Computed values

strontium lead tin selenide SrPbSn$_2$Se$_6$ (space group P4/mmm) by DFT-PBE (remark: doubtful: it includes the strain energy of another functional's geometry) → E$_{form}$ -0.3 eV atom⁻¹
hafnium titanium oxide HfTiO$_4$ (space group P-4m2) by DFT-PBE (remark: doubtful: it includes the strain energy of another functional's geometry) → E$_{form}$ -3.2 eV atom⁻¹ [measured: HfTiO4 (orthorhombic alpha-PbO2 type, disordered, Pbcn): formation enthalpy -2034 kJ/mol (powder, 298 K, oxide-melt solution calorimetry with tabulated oxide enthalpies)]
Y6ScInN8 (space group P2/m) by DFT-PBEsol → E$_{form}$ -1.6 eV atom⁻¹
Mo$_4$Se$_7$Te (space group Cm) by optB88-vdW → E$_{form}$ -0.5 eV atom⁻¹
Y4ZrNi25 (space group Cmmm) by DFT-PBE → E$_{form}$ -0.3 eV atom⁻¹
PtSnS$_2$Se$_2$ (space group P-3m1) by DFT-PBE (remark: doubtful: it includes the strain energy of another functional's geometry) → E$_{form}$ -0.3 eV atom⁻¹
TaScP$_2$Cl$_2$ (space group P-6m2) by SCAN (remark: doubtful: it includes the strain energy of another functional's geometry) → E$_{form}$ -0.5 eV atom⁻¹
hafnium tantalum niobium silicide HfTaNb$_2$Si$_4$ (space group Pmmm) by RPBE (remark: doubtful: it includes the strain energy of another functional's geometry) → E$_{form}$ -0.3 eV atom⁻¹
Ir-Ni-Ag-Al compound IrNi$_2$AgAl$_4$ (space group P4/mmm) by PET-OMat-S (machine-learned potential) → E$_{form}$ -0.5 eV atom⁻¹
MgSiP$_2$ (space group Pna2$_1$) by DFT-PBEsol → E$_{form}$ -0.4 eV atom⁻¹
Ag-In-Bi compound Ag$_5$In$_3$Bi$_4$ (space group Pmm2) by DFT-r2SCAN (remark: doubtful: it includes the strain energy of another functional's geometry) → E$_{form}$ 0.1 eV atom⁻¹
Mg-Pt compound MgPt (space group P2$_1$3) by DFT-PBEsol → E$_{form}$ -0.7 eV atom⁻¹ [measured: formation enthalpy -0.816 eV per atom (give or take 0.022, at 298 K, by solution calorimetry)]
potassium sodium chromium oxide K$_4$NaCrO$_4$ (space group Pmmn) by PBE+U → E$_{form}$ -1.6 eV atom⁻¹
bismuth indium oxide BiInO$_3$ (space group R-3) by revPBE → E$_{form}$ -1.3 eV atom⁻¹
IrNi7Si4 (space group P-3m1) by WC (remark: doubtful: it includes the strain energy of another functional's geometry) → E$_{form}$ -0.5 eV atom⁻¹
SnGeS$_2$ (space group P4mm) by rev-vdW-DF2 → E$_{form}$ -0.3 eV atom⁻¹